ZrHfSi2 in P21/m by PBEsol => theoretical energy gap 0.00 eV
MgCuZnO3 in P3m1 by PET-OMat-S (machine-learned potential) => volume per atom 12.1 Å³ per atom
SnSi$_2$Ge$_3$(11$\bar{2}$0) surface in P3m1, 4.1 Å layer with hydrogen surface passivation by PBEsol => ionisation energy 4.96 eV
OsSbSe in P2$_1$/c by PBE0@PBE => theoretical direct gap E$_g$,dir 2.664 eV
Al2AsSb in P-4m2 by r2SCAN+D3(BJ) => hole effective mass (harmonic mean over directions) 0.228 mₑ
ordered PtGe$_{0.5}$Si$_{0.5}$ in P4mm, neutral Ge$_{\mathrm{Pt}}$ (next to 4 Ge and 2 Si), periodic cell with 32 atoms by r²SCAN => electronic DOS in a window of about ±0.4 eV centered on the Fermi energy 0.288 states/eV per atom
carobbiite (potassium fluoride), (0 0 1) slab, 10.6 Å thick film by r²SCAN => theoretical energy gap 6.06 eV; vs lab value: bulk KF (Fm-3m): band gap = 10.8 eV
ordered In$_{0.5}$GaAl$_{0.5}$S$_3$ in R3 by LDA (remark: doubtful: it includes the strain energy of another functional's geometry) => mixing energy relative to Ga$_3$AlS$_6$ and In$_3$AlS$_6$ in the R3 structure 7.637 meV/atom
ScAgGe in P-62m, (10-10) surface, 9.8 Å film by PBEsol => surface formation energy 1.63 J/m2
tetragonal hafnium oxide by r²SCAN (remark: doubtful: it includes the strain energy of another functional's geometry) => E$_f$ -3.88 eV atom⁻¹; vs lab value: HfO2 (monoclinic, P21/c): formation enthalpy = -1144.7 kJ/mol (298 K)
ordered MgSi$_{0.75}$Ge$_{0.25}$N$_2$ in P1 by SevenNet-l3i5+D3(BJ) (machine-learned potential) => polycrystalline transverse sound velocity 5.270 km/s, Θ$_D$ (elastic) 787.0 K
ordered Ge$_{0.375}$Si$_{0.625}$ in R3m, Bi$_{\mathrm{Ge}}$ (site 2 of 3), on 1 of 12 sublattice sites by r²SCAN => substitutional energy 1.72 eV
ordered Mg$_{0.75}$Zn$_{0.25}$S in P$\bar{6}$m2, In$_{\mathrm{Zn}}$, on 1 of 4 sublattice sites by PBE (remark: doubtful: it includes the strain energy of another functional's geometry) => substitutional energy 0.95 eV
PtCoSi$_4$ in R$\bar{3}$m by r2SCAN+rVV10 => electronic DOS in a window of about ±0.4 eV centered on the Fermi energy 0.189 states/eV per atom
BiSbTe$_3$ in R3m by PBE+D3(BJ) => volume per atom 32.3 Å³ per atom
β-Ge3N4 in P63/m, (0001) surface, 4.6 Å film by PBE0@PBE => ionisation energy 7.29 eV
Co2Ni3 in Immm by PET-OMat-S (machine-learned potential) => minimum optical phonon frequency ω$_{min}$ at the Γ point (imaginary modes negative) 123.0 1/cm
zinc-blende gallium nitride(1 1 0) surface, 4.8 Å thick film by LDA (remark: doubtful: it includes the strain energy of another functional's geometry) => surface formation energy 2.43 J/m2
alpha-germanium telluride(11$\bar{2}$0) surface, 8.3 Å thick film by SCAN => EA 4.13 eV; vs lab value: GeTe (R3m): electron affinity = 4.2 eV (2e+20 carriers per cm³, from Al-Al2O3-GeTe junction, tunnelling)
ordered Sn$_{0.2}$Si$_{0.8}$C in P3m1, Bi$_{\mathrm{Sn}}$, on 1 of 4 sublattice sites by PBE (remark: doubtful: it includes the strain energy of another functional's geometry) => substitutional energy 2.95 eV
Ag$_6$AsNO$_8$ in P23 by PBE+D3 (remark: doubtful: it includes the strain energy of another functional's geometry) => mixing energy relative to Ag$_3$AsO$_4$ and Ag$_3$NO$_4$ in the P$\bar{4}$3n structure 12.78 meV/atom
WMo2S6 in Cm, neutral S vacancy (site 4 of 6), 27-atom cell, from the pure elements by PBE+D3(BJ) => formation enthalpy 3.14 eV
ReMoS$_4$, neutral V$_{\mathrm{S}}$ (next to 1 Mo and 2 Re) in a sheet, periodic cell with 36 atoms by r²SCAN (remark: doubtful) => E$_{vac}$ − E$_F$ 4.42 eV
WMoGe2Si2 in Cmmm, (010) surface, 4.0 Å film by PBE => E$_{vac}$ − E$_F$ 4.48 eV
InGaN2 in Pmc21, (010) surface, 11.8 Å film by PBEsol => theoretical energy gap 0.48 eV; vs lab value: In0.5Ga0.5N (alloy, wurtzite, P63mc): band gap = 1.75 eV (film, 295 K, optical absorption)
Y$_2$Se$_3$ (yttrium(III) selenide) in R$\bar{3}$m, freestanding sheet, 3-layer by r²SCAN => ionisation energy 6.83 eV
TiSi (titanium monosilicide) in Cmmm, Ta$_{\mathrm{Ti}}$, on 1 of 16 sublattice sites by PBEsol => electronic DOS in a window of about ±0.4 eV centered on the Fermi energy 0.589 states/eV per atom
C15 Ir$_2$La, Hf$_{\mathrm{La}}$, on 1 of 8 sublattice sites by PBEsol => lattice parameter a 7.607 Å, mean dopant–neighbour distance over the 16 closest atoms 3.126 Å, change in cell volume per atom -1.314 %
Zr$_2$HfN$_3$ in I4/mmm by MACE-MPA-0 (machine-learned potential) => volume per atom 12.1 Å³ per atom
ZnMgNF(11$\bar{2}$0) surface in P$\bar{6}$m2, 7.0 Å thick film by LAK => EA 3.04 eV
IrTiO$_4$ in Cmmm by r²SCAN => electronic DOS in a window of about ±0.4 eV centered on the Fermi energy 0.351 states/eV per atom
rock-salt RbF in Fm-3m, (001) surface, 11.5 Å film by PBE => surface formation energy 0.14 J/m2